Computed values

Crystal; Space group; System; Functional; Calculated band gap Eg [eV]; experimental value
lanthanum platinum germanide (LaPt2Ge); Pnma; (001) surface plane, 8.8 Å thick layer; HSE06; 0.00; -
ZrNbSb; Pnma; (100) surface, 7.3 Å film; HSE06; 0.00; -
Cd2ZnSSe2 (110) surface; Cmc2_1; 18.6 Å thick layer; HSE06; 1.70; -
CuInTeS; Cc; -; r2SCAN; 0.46; -
cadmium zinc oxide (CdZn2O3); I4/mmm; (110) surface plane, 9.0 Å thick layer; r2SCAN; 0.81; -
Pd4CdGa intermetallic; P1; -; r2SCAN; 0.00; -
sodium scandium sulfide (NaScS2); R-3m; (11-20) surface plane, 7.4 Å thick layer; HISS; 3.66; -
Ti3CN2; Cmcm; -; HISS; 0.00; -
Cu4Bi4Hf2O8Se3S; Amm2; -; HSE06; 1.29; -
PtPdNi2 intermetallic; R3m; (11-20) surface plane, 4.0 Å thick layer; r2SCAN; 0.00; -
rubidium oxide (RbO8); C2/m; -; PBEsol; 0.00; -
RuCo5Al6 intermetallic; Cmmm; -; HSE06; 0.00; -
CsCl-type RhIn; Pm-3m; -; r2SCAN; 0.00; -
strontium magnesium zinc oxide (SrMg2Zn2O5); C2/m; -; HSE06; 3.67; -
RuRh2Pt6 intermetallic; C2/m; -; HSE06; 0.00; -
scandium palladium germanide (ScPd7Ge2); -; (100) slab, ≈8-Å-thick layer with the outermost Pd substituted by Pt, indices in the ordered crystal's lattice basis; HSE06; 0.00; -
Mn5ZnGa4 intermetallic; P4/mmm; (101) surface plane, 7.9 Å thick layer; HSE03; 0.00; -
Ca2LaZn3; P4/mmm; -; BEEF-vdW; 0.00; -
beryllium zinc mercury telluride (Be2Zn5Hg3Te10); Pm; -; r2SCAN; 1.05; -
ScPt5Si; P4/mmm; -; HSE06; 0.00; -
calcium pyrovanadate; C2/m; -; HISS; 5.62; Ca2V2O7 (P-1): band gap = 2.67 eV (powder, UV-visible absorption edge)
zirconium niobium selenide (ZrNbSe4); P2/m; -; rev-vdW-DF2; 0.00; -
RhNi3 intermetallic; Pm-3m; (111) surface plane, 4.1 Å thick layer; PBEsol+SOC; 0.00; -
PtAl3 intermetallic; Pnma; -; HSE12s; 0.00; -